Compound	Symmetry	System	Theory	Remark	Result	measured
In3Ta	I4/mmm	-	HSE06 hybrid DFT	-	calculated band gap 0.00 eV	-
In4Pt	Pm-3m	-	DFT (PBEsol)	-	volume 27.2 Å³/atom	-
GaZn3Zr2	Pmm2	-	SevenNet-0 (machine-learned potential)	-	formation energy -0.37 eV/atom	-
MgZn2O3	I-4m2	at 6 GPa	r2SCAN meta-GGA	-	change in volume -3.798 %	-
Ag2PdNiO4	P2/m	+2% (001) biaxial strain	DFT (PBEsol)	-	lowest optical phonon at the zone centre (negative if imaginary) 38.48 cm⁻¹	-
ThCaRb2Te4	P2/m	-	r2SCAN meta-GGA	-	hole mass (harmonic mean over directions) 0.591 m_e	-
AlCo3Mn2	Cmmm	+2.25% (100) biaxial strain	HSE06 hybrid DFT	-	volume 13.8 Å³/atom	-
SnCaSe2	P4/mmm	-	SevenNet-l3i5 (machine-learned potential)	-	elastic constant C44 15.22 GPa; Poisson's ratio (Hill average) 0.282; longitudinal speed of sound in a polycrystal 3.920 km/s; transverse speed of sound in a polycrystal 2.159 km/s; elastic Debye temperature 238.0 K	-
Y2Pt2In	Immm	-	r²SCAN+D3(BJ)	-	formation energy -1.15 eV/atom	-
VWGe2Si2	Amm2	-	DFT (PBEsol)	-	lowest optical phonon at the zone centre (negative if imaginary) 137.4 cm⁻¹; electron-phonon coupling constant λ 0.194; electrons' mean free path at 300 K 11.28 nm	-
CoCaNaH6	F-43m	-	DFT (PBEsol)	without LO-TO splitting	highest zone-center phonon frequency 1864 cm-1	-
TaZrSeTe3	P3m1	-0.5% (0001) biaxial strain	r²SCAN+D3(BJ)	-	lattice constant a 3.767 Å; lattice constant c 13.35 Å; density 7.432 g/cm³; mean distance to the nearest neighbour 2.770 Å; shortest distance from Zr to its first shell of neighbours 2.666 Å; longest distance from Zr to its first shell of neighbours 2.887 Å	-
Au4Ca2Ba2As3P	Cm	pressurized to 1 GPa	r2SCAN meta-GGA	-	longest distance from Ca to its first shell of neighbours 3.257 Å; change in volume -1.608 %	-
NiPt2Co	C2/m	-	HSE06 hybrid DFT	-	calculated band gap 0.00 eV	-
SrRuSi3	I4mm	-	DFT (PBEsol)	-	volume 17.8 Å³/atom	-
CoNi3Nb2	R-3m	-	r2SCAN meta-GGA	-	volume 12.6 Å³/atom	-
MgCuAgSiSe4	I-4	-	HSE06 hybrid DFT	-	calculated smallest direct gap 1.877 eV; hole mass (harmonic mean over directions) 0.440 m_e	-
AuCd2InSe4	Cm	-	HISS	-	calculated smallest direct gap 0.693 eV	-
V2TiCaO8	I-4m2	cell parameters taken from CaZrV2O8	r2SCAN meta-GGA	without LO-TO splitting	highest zone-center phonon frequency 890 cm-1	-
PbHg3S3Te	Pmn2_1	-	DFT (PBEsol)	-	lowest optical phonon at the zone centre (negative if imaginary) 10.04 cm⁻¹	-
HfSiO4	I4_1/amd	-	r²SCAN+D3(BJ)	-	volume 10.7 Å³/atom	volume 10.73 Å³/atom (diffraction)
SnSi3	Imm2	+0.8% uniaxial strain along [001]	CHGNet 0.3.0 (machine-learned potential)	-	lowest optical phonon at the zone centre (negative if imaginary) 38.95 cm⁻¹	-
Sc4Lu	I4/mmm	-	DFT (PBEsol)	-	formation energy 0.05 eV/atom	-
D019 Co3W	P6_3/mmc	+1.5% (10-10) biaxial strain	EAM (force field)	-	volume 12.2 Å³/atom	unstrained Co3W (P63/mmc): volume 11.69 Å³/atom (diffraction)